First-principles data

orthorhombic ScGa<sub>3</sub>Al<sub>2</sub>N<sub>6</sub> [C222] / r²SCAN / calculated direct gap E<sub>g</sub>,dir: 3.470 eV
monoclinic Y<sub>2</sub>Sc<sub>3</sub>GaN<sub>6</sub> [Pm] / PET-OMAD-S (machine-learned potential) / lowest q = 0 optical phonon frequency ν<sub>opt</sub> (minus sign if imaginary): 47.58 1/cm
FeCo5Al4 [P4/mmm], at 5 GPa / GGA-PBEsol / lattice parameter a: 2.801 angstrom / c-axis lattice parameter: 13.97 angstrom / density: 6.945 g/cm3 / mean distance to the closest neighbouring atom: 2.416 angstrom
tetragonal VCuAl [P4/nmm] / r²SCAN / E<sub>form</sub>: -0.22 eV/atom
Pb3CdSSe3 [Imm2] / rVV10 (remark: doubtful) / electron effective mass m*: 0.22 mₑ
tetragonal EuCuAs [P4/nmm] / GGA-PBEsol / calculated energy band gap: 0.00 eV [expt.: EuCuAs (hexagonal BeZrSi-type, P63/mmc): band gap = 0 eV (metallic, no gap)]
cubic W<sub>3</sub>Sn [Pm-3n] / r²SCAN / bulk elastic modulus: 261 GPa
tetragonal CuIn<sub>3</sub>Sb<sub>2</sub>Te<sub>2</sub> [P-4m2] / r²SCAN / atomic volume: 32.8 Å3/atom